{"compound": "CsFeO8S2", "space_group": "P-3, no. 147", "system": "neutral O vacancy defect (Vac_O) (2-fold site), 36-atom cell", "method": "PBEsol+DMFT", "remark": "not the ground state", "largest lasting moment of a d shell in the paramagnet [μB]": 4.732, "largest instantaneous moment of a d shell [μB]": 4.757}
{"compound": "Pd-Ag compound Pd3Ag13", "space_group": "Amm2, no. 38", "system": "Zn dopant on an Ag site (Zn_Ag) (site 4 of 7), 1 in 26", "method": "DFT-r2SCAN", "density of states within about 0.4 eV of the Fermi level [states/eV per atom]": 0.259}
{"compound": "CsO (cesium oxide)", "space_group": "Cmce, no. 64", "system": "(1 1 0) surface plane, 10.6 Å film", "method": "PET-OMAD-S (machine-learned potential)", "surface energy [J/m²]": 0.21}
{"compound": "BRbS3", "space_group": "P21/c, no. 14", "experiment": "a = 7.082, b = 11.863, c = 5.794 Å (X-ray diffraction, on the paper's own axes)", "method": "DFT-HSE06", "lattice constant a [Å]": 7.221, "lattice constant b [Å]": 12.02, "lattice constant c [Å]": 5.844}